Simulation summary

RbMgCrF6 (space group P312), Mn substituting for Cr, 1 in 6 by HSE06 → calculated energy of the lowest unoccupied state relative to the highest occupied state 3.502 eV, net μ_spin per cell 19 μ_B, maximum site-projected spin moment 3.459 μ_B
Y6Sb5Se (space group C2/m) by LDA → near-Fermi-level density of states (DOS, window half-width ≈ 0.4 eV) 0.234 states/eV per atom
rhombohedral KNa2SbCl6 (space group R3), Mg(Na) (site 1 of 2), 1 of 8 replaced by r2SCAN (remark: doubtful: it includes the strain energy of another functional's geometry) → ΔE_sub 1.18 eV
MgSiO3 ilmenite, As(Mg), 1 of 8 replaced by r2SCAN → ΔE_sub 9.34 eV
orthorhombic ZrNiSi (space group Pnma), neutral V(Si), 24-site supercell by HSE06 → near-Fermi-level density of states (DOS, window half-width ≈ 0.4 eV) 0.367 states/eV per atom
rhombohedral AlCl3 (space group R-3), 2D slab, 4-layer by optB88-vdW → IP 8.20 eV
tetragonal FrNaH2 (space group P4/nmm), neutral V(H) (4-fold site), 32-site supercell by BEEF-vdW → net μ_spin per cell 0.999 μ_B, maximum site-projected spin moment 0.014 μ_B
monoclinic RuSe2 (space group C2/m), 2D slab, 2-layer by LDA → IP 5.05 eV
orthorhombic Sc2In2GaN5 (space group Immm), neutral F(i), relative to the pure elements, supercell of 30 atoms by vdW-DF3-opt1 (remark: doubtful: it includes the strain energy of another functional's geometry) → defect formation enthalpy ΔHf -1.08 eV
rhombohedral Mg2Cd3Se3Te2 (space group R3m), (11-20) slab, film 4.4 angstroms in thickness by TM → electron affinity 3.38 eV
monoclinic Mg3Ag2Ga9 (space group C2/m), (100) slab, film 12.0 angstroms in thickness by PBEsol → surface formation energy 0.81 J/m^2
rhombohedral CsLaTe2 (space group R-3m), (11-20) slab, film 9.4 angstroms in thickness by HSE06 → electron affinity 2.30 eV
monoclinic Hf2TiCu4Si4 (space group C2/m), neutral Ti(Cu), 33-site supercell by HSE06 → near-Fermi-level density of states (DOS, window half-width ≈ 0.4 eV) 0.317 states/eV per atom
SnGeS3 (space group P21/c), sheet, 1 layer by sX-LDA → calculated smallest direct gap 2.321 eV [measured: bulk SnGeS3 (P21/c): band gap 2.23 eV]
tetragonal Sc3PdNi2 (space group P4/mmm), (110) slab, film 6.7 angstroms in thickness by r2SCAN → near-Fermi-level density of states (DOS, window half-width ≈ 0.2 eV) 0.688 states/eV per atom
orthorhombic Ti3TaW4 (space group Cmm2), (100) slab, film 7.9 angstroms in thickness by HISS (remark: doubtful: it includes the strain energy of another functional's geometry) → surface formation energy 3.11 J/m^2